According to BLYP, C15 LaRh2 (Fd-3m) has an a of 7.852 Å. Measurements on it find a = 7.64 Å (C15 Cu2Mg type).
At the r2SCAN+D4 level, half-Heusler TiCoSb shows a μ_spin(Ti) of 0.00 μB and a μ_spin(Co) of 0.00 μB.
According to r2SCAN+rVV10, dolerophanite (Cu₂O(SO₄)) has an a of 9.288 Å, a length of lattice vector b of 6.262 Å, a cell length c of 7.558 Å and a crystallographic angle β of 121.83 °. As measured, it has a = 9.355, b = 6.312, c = 7.628 Å (monoclinic dolerophanite, C2/m setting, x-ray diffraction, on the paper's own axes).
According to BLYP, KBiSe₂ (R3̄m, No. 166) has a volume of 33 Å³ per atom. When it is measured, the volume is 30.22 Å³/atom (298 K, diffraction).
At the DFT-PBE level, wurtzite-stannite Li₂CdGeS₄ shows an a of 7.839 Å, a length of lattice vector b of 6.909 Å and a cell length c of 6.459 Å. As measured, Li2CdGeS4 (Pmn21) has a = 7.737, b = 6.85, c = 6.369 Å (single crystal, 295 K, single-crystal X-ray diffraction, on the paper's own axes).
According to DFT-PBE, Heusler Pd₂ZrIn has a volume of 18 Å³ per atom.
According to rVV10, NdPO4 (P21/c) has a volume of 13 Å³ per atom. When NdPO4 (P21/c) is measured, the volume is 12.14 Å³/atom (diffraction).
According to DFT-r2SCAN, PrNi₅ (P6/mmm, No. 191) (remark: 4f moments left out) has a μ_spin(Ni) of 0.50 μB.
At the G0W0 and the Bethe-Salpeter equation, for the lowest exciton, which may be dark or indirect level, K₄Ge(P₂S₆)₂ (C2/c, No. 15) (using the r2SCAN-rVV10 relaxed structure) shows a calculated optical energy gap of 3.16 eV. Measurements on K4Ge(P2S6)2 (monoclinic) find a band gap of 3.0 eV (single crystal).
According to BLYP, MnP-type IrSi has a ΔE_f of -0.6 eV/atom. In experiments on it, the formation enthalpy is -134 kJ/mol (298 K).
At the HSEsol level, hcp Gd (P6₃/mmc, No. 194) shows a second-order elastic constant C33 of 80.1 GPa, a second-order elastic constant C44 of 26.6 GPa and a second-order elastic constant C66 of 27.7 GPa. In experiments on Gd (P63/mmc), the C33 is 71.23 GPa (single crystal, 300 K) and the C44 is 20.7 GPa (α, hcp, single crystal, 298 K, adiabatic).
At the DFT-PBEsol level, MnPd (Pm3̄m, No. 221) shows a volume of 14 Å³ per atom. As measured, it has a volume of 15.63 Å³/atom (diffraction).
At the optB88-vdW level, ZrIrSn (P6̄2c, No. 190) shows a ΔE_f of -0.8 eV/atom.
At the SCAN level, iridarsenite (IrAs₂) shows a ΔE_f of -0.6 eV/atom.
At the r2SCANh level, TmNi₂B₂C (I4/mmm, No. 139) shows a ΔE_f of -0.6 eV/atom.
According to HSEsol, LaOs4Sb12 (Im-3) has a volume of 23 Å³ per atom.